First-principles data

We ran PET-OMat-S (machine-learned potential) on ZnReS$_{4}$ (#10) and found that its mean atomic volume is 17.4 Å^3/atom.
We ran HSE06@PBE on BiAlO$_{3}$ (#194) and found that its calculated band gap is 2.49 eV.
As measured, NaV2O5 (Pmmn) has an optical gap of 0.9 eV (single crystal, 300 K, ellipsometry). When NaV$_{2}$O$_{5}$ (#63) is calculated with r2SCAN0, the calculated band gap is 1.91 eV.
We ran DFT-PBEsol on GeC$_{5}$ (#156) (biaxially strained by +2.4% in the (0001) plane, cell otherwise fixed) and found that its electron band mass is 0.44 m_e.
We ran DFT-PBE on AgHf2Sb3 (P-4m2) and found that its mean atomic volume is 23.1 Å^3/atom.
We ran DFT (LDA) on CrCo$_{3}$Tl$_{2}$Se$_{4}$ (#115) (+1.2% shear, axes [110] and [001]) (remark: doubtful) and found that its net spin moment is 0.37 μB per atom.
When Ta$_{2}$Nb$_{2}$Si$_{3}$Ge (#6) (under biaxial strain of -1.5% in the (001) plane) is calculated with TPSS, the density of states within about 0.2 eV of the Fermi energy is 0.355 states/eV per atom.
When GeO2 (P3221) is measured, the formation enthalpy is -554.6 kJ/mol (at 298 K, by fluorine reaction calorimetry). We ran PW91 on alpha-quartz germanium oxide (remark: doubtful: it includes the strain energy of another functional's geometry) and found that its E$_{form}$ is -1.56 eV per atom.